C4H12Cl4FeN (Pma2): theory against experiment

Volume: calculated: r2SCAN+rVV10 12.4 Å³/atom | measured: 13.50 Å³/atom (295 K, diffraction)